DFT (r2SCAN) run on cubic strontium dichloride finished: calculated smallest valence-to-conduction band separation at the same k-point = 6.00 eV [measured: band gap = 7.5 eV (Cl K and L2)]